Within DFT-PBE, La2Co3 in Cmce (+1% [100] uniaxial strain) is found to have a D(E) averaged from about 0.2 eV below to about 0.2 eV above E_F of 0.960 states/eV per atom, a near-E_F spin polarization of -25.90 %, a highest spin magnetic moment among all atomic sites of 0.868 μ_B, a ΔE vs. the undeformed cell of 0.278 meV atom⁻¹ and a longitudinal stress in uniaxial tension (+) or compression (−) of 0.487 GPa. Experiment gives unstrained La2Co3 (Cmce) an ordered moment of 0.35 μB (powder, for Co, neutron diffraction).

TaWCSi in R3m was studied in DFT-PBE, where its D(E) averaged from about 0.2 eV below to about 0.2 eV above E_F equals 0.721 states/eV per atom and its average band velocity magnitude at E_F equals 4.143 10⁵ m/s.